Calculated properties

SrGa2O4 [P21/c] by revPBE+D3 => V/N 14.6 Å^3/atom; vs measured: volume = 14.42 Å³/atom (diffraction)
Mn7SiO12 [I41/acd] by DFT (PBEsol) (remark: in the listed cell's axes, as a mean over any domains of the calculated Fdd2 structure) => elastic constant C11 252 GPa, elastic constant C12 134 GPa, elastic constant C13 137 GPa, elastic constant C33 297 GPa, elastic constant C44 80.5 GPa, elastic constant C66 62.5 GPa